First-principles data

Formula  Symmetry  System  Functional  Remark  Result  expt.
tetragonal Rh<sub>4</sub>CuZnGa<sub>2</sub>  P4/mmm, tetragonal  Pt<sub>Cu</sub>, sublattice concentration 1/4  r²SCAN  -  density of states within about 0.4 eV of the Fermi level 0.584 states/eV per atom  -
tetragonal ScVPd<sub>14</sub>  P4/mmm, tetragonal  neutral v<sub>Pd</sub> (site 1 of 5), 32-atom cell, chemical potentials of the pure elements  r2SCAN+rVV10  doubtful: it includes the strain energy of another functional's geometry  defect formation energy 1.7 eV  -
tetragonal hafnium diantimonide  I4/mcm, tetragonal  (101) slab, 11.3 Å thick film  GGA-PBEsol  -  density of states within about 0.2 eV of the Fermi level 0.549 states/eV per atom  -
tetragonal Zr<sub>3</sub>PdHg<sub>4</sub>  I4/mmm, tetragonal  -  GGA-PBEsol  doubtful: the cell and its end members may not have kept one structure  energy of mixing from ZrHg and PdHg in the P4/mmm structure 53.54 meV/atom  -
rhombohedral LiFePb<sub>2</sub>O<sub>6</sub>  R3, rhombohedral  -  AM05  doubtful: the result may owe much to the strain of another method's geometry  density of states within about 0.4 eV of the Fermi level 0.413 states/eV per atom; spin polarisation near the Fermi level -67.96 %; largest spin moment on one atom 1.139 μB  -
hexagonal ordered GaSe<sub>0.25</sub>S<sub>0.75</sub>  P-6m2, hexagonal  Si<sub>Ga</sub> (site 3 of 4), sublattice concentration 1/32  r2SCAN+D3(BJ)-ATM  -  substitution energy 2.0 eV  -
rhombohedral silver indium selenide  R-3m, rhombohedral  Si<sub>Ag</sub>, sublattice concentration 1/7  GGA-PBEsol  -  lattice constant a 3.945 Å; lattice constant c 19.25 Å; mean distance from the doped site to its 6 nearest neighbours 2.658 Å; change in volume per atom -0.223 %  -
monoclinic FeCo<sub>4</sub>Ni<sub>8</sub>  C2/m, monoclinic  (100) slab, 7.8 Å thick film  r²SCAN  -  work function 4.5 eV  -
hexagonal Mg<sub>4</sub>IrPtAl<sub>2</sub>  P-6m2, hexagonal  (11-20) slab, 6.5 Å thick film  r²SCAN  -  work function 4.1 eV  -
tetragonal Ca<sub>6</sub>NbO<sub>8</sub>  I4/mmm, tetragonal  neutral V<sub>O</sub> (6-fold site), 30-atom cell, chemical potentials of the pure elements  GGA-PBEsol  -  defect formation energy 7.1 eV  -
monoclinic Hg<sub>3</sub>Zn<sub>2</sub>Se<sub>2</sub>Te<sub>3</sub>  Cm, monoclinic  (010) slab, 4.3 Å thick film  PBEsol+D3(BJ)  doubtful: it includes the strain energy of another functional's geometry  surface energy 0.5 J/m2  -
ZrTiSi  -  (001) thin film, thickness ≈ 7 Å, indices referred to the ordered cell  HSE  -  density of states within about 0.2 eV of the Fermi level 0.653 states/eV per atom  -
triclinic Bi<sub>4</sub>O<sub>7</sub>  P-1, triclinic  -  TPSS  doubtful  hole mass (harmonic mean over directions) 1.963 m_e  -
Ti3Cu4Ge2  P31m  neutral Cu-on-Ti antisite, 27-atom cell, from the pure elements  r2SCAN+rVV10  -  defect formation energy 2.0 eV  -
Ti2W  P-3m1  neutral Ti vacancy, 27-atom cell  r²SCAN  -  density of states within about 0.4 eV of the Fermi level 1.287 states/eV per atom  -
trigonal In<sub>5</sub>AlP<sub>4</sub>Sb<sub>2</sub>  P3m1, trigonal  Sn<sub>Sb</sub> (site 1 of 2), sublattice concentration 1/6  r²SCAN  -  lattice constant a 4.248 Å; lattice constant c 21.21 Å; mean distance from the doped site to its 4 nearest neighbours 2.726 Å; change in volume per atom -0.450 %  -
monoclinic Au<sub>2</sub>Ag<sub>3</sub>In<sub>2</sub>  C2/m, monoclinic  -  PET-MAD-S 1.6 (machine-learned potential)  without LO-TO splitting  top optical phonon 149 cm-1  -
tetragonal PdCuZnAl  P4mm, tetragonal  In<sub>Zn</sub>, sublattice concentration 1/8  rev-vdW-DF2  -  density of states within about 0.4 eV of the Fermi level 0.279 states/eV per atom  -
orthorhombic ordered Ga<sub>0.25</sub>Al<sub>0.75</sub>P  Amm2, orthorhombic  neutral V<sub>Al</sub> (site 2 of 2), supercell of 32 atoms  r²SCAN  doubtful: the moment doesn't fit the electron count, so bands are partly filled on this k-mesh  net spin moment of the cell 1.666 μB; largest spin moment on one atom 0.301 μB  -
tetragonal barium metatantalate  P4/mmm, tetragonal  neutral V<sub>O</sub> (6-fold site), supercell of 36 atoms  r²SCAN  -  mean outward shift of the defect site's first shell of neighbours 0.159 Å; largest shift of a host atom 0.159 Å  -
cubic Mg<sub>6</sub>In<sub>2</sub>N  Fm-3m, cubic  -  optB86b-vdW  -  density of states within about 0.2 eV of the Fermi level 0.452 states/eV per atom  -
hexagonal MgScNi  P-62m, hexagonal  (10-10) slab, 18.2 Å thick film  r2SCAN+rVV10  -  work function 3.4 eV  -
orthorhombic cadmium stannate  Pbam, orthorhombic  P<sub>O</sub> (5-fold site), sublattice concentration 1/16  HSE  doubtful  net spin moment of the cell 0.333 μB; largest spin moment on one atom 0.089 μB  -
hexagonal LaTiGe<sub>3</sub>  P6<sub>3</sub>/mmc, hexagonal  neutral V<sub>La</sub>, supercell of 30 atoms  r²SCAN  -  mean outward shift of the defect site's first shell of neighbours -0.114 Å; largest shift of a host atom 0.146 Å  -
La4PSbAs2  Cmmm  -  GGA-PBEsol  -  density of states within about 0.4 eV of the Fermi level 0.214 states/eV per atom; energy of mixing from La4PAs3 and La4PSb3 in the Cmmm structure 4.531 meV/atom  -
SrCuGe2  P21/m  -  r²SCAN  -  density of states within about 0.4 eV of the Fermi level 0.319 states/eV per atom  -
Zn3CdGe4N8  P1  -  SevenNet-0 (machine-learned potential)  -  bulk modulus 156 GPa  -
cubic Mn<sub>2</sub>IrSi  F-43m, cubic  (110) slab, 4.1 Å thick film  HSE  -  density of states within about 0.2 eV of the Fermi level 0.435 states/eV per atom; spin polarisation near the Fermi level -0.54 %; largest spin moment on one atom 4.361 μB  -
CoNi2Al2  -  (10-11) film, about 9 Å thick (on the ordered crystal's own axes)  r²SCAN  doubtful  spin polarisation near the Fermi level -35.20 %  -
AgAl  C2/m  -  r²SCAN  -  volume 16 Å³/atom  AgAl (R-3m): volume 17.18 Å³/atom (diffraction)
monoclinic In<sub>2</sub>HfCl<sub>2</sub>Br<sub>4</sub>  C2/m, monoclinic  (001) slab, 11.9 Å thick film  HISS+SOC  -  computed band gap 4.1 eV  -
ScFe2GeC  Cmcm  -  r²SCAN  -  bulk modulus 166 GPa  -